Within PBEsol, BiPb2NbO6 (P4/mmm) is found to have an average volume per atom of 14.9 Å³/atom. monoclinic HfMoCN (Pm) (+1.5% biaxial strain in the (001) plane) was studied in PET-OMat-S (machine-learned potential), where its average volume per atom equals 12.1 Å³/atom. MgCdZn2S4 (Pm) was studied in PBEsol, where its average volume per atom equals 21.4 Å³/atom. Within LDA, Ni is found to have an average volume per atom of 10.0 Å³/atom. Experimentally, it has a volume of 10.94 Å³/atom (293 K, diffraction).